First-principles data

1. Ta6CN2 [C2/m]: GGA-PBEsol mean atomic volume 13.3 Å³ per atom
2. cubic double perovskite TaBa2ScO6, P4/mmm ordering, 100% unlike pairs: HSE06 hybrid DFT calculated energy gap 4.63 eV [expt.: TaBa2ScO6 (Fm-3m): band gap 4.66 eV (powder, diffuse reflectance)]
3. BaCu intermetallic [Pm-3m]: r2SCAN+D4 average DOS within approximately ±0.2 eV of the Fermi level 0.906 states/eV per atom, ⟨vF⟩ 5.410 10⁵ m/s
4. Hf2Zr3O10 (hafnium zirconium oxide) [R-3m], under 6 GPa: SevenNet-0 (machine-learned potential) mean atomic volume 10.9 Å³ per atom
5. CdZn2S3 [P3m1]: DFT-LDA mean atomic volume 20.1 Å³ per atom
6. Mg2Si [Fm-3m]: GW (G0W0 from PBE) calculated energy gap 0.62 eV [expt.: band gap 0.77 eV (cubic)]
7. Au3Cu3Sn5Bi intermetallic [P3m1], biaxially strained by +2.4% in the (0001) plane: GGA-PBEsol mean atomic volume 21.5 Å³ per atom
8. potassium iron trifluoride [P4/mmm], under 1.5 GPa: HSE06 hybrid DFT largest on-site spin moment 3.727 Bohr magnetons [expt.: KFeF3 (perovskite, Pm-3m) at ambient pressure: ordered moment 4.4 μB (for Fe, neutron diffraction)]
9. In4S3Se3 [R32]: GGA-PBE incompressibility 62 GPa
10. TiSiC2 [Cm], under 6 GPa: HSE06+D3(BJ) calculated energy gap 1.67 eV
11. niobium subcarbide [Fd-3m]: SevenNet-0 (machine-learned potential) mean atomic volume 14.4 Å³ per atom
12. CdNiO2 (cadmium nickel oxide) [P3m1]: GGA-PBE formation energy from the elements -0.70 eV/atom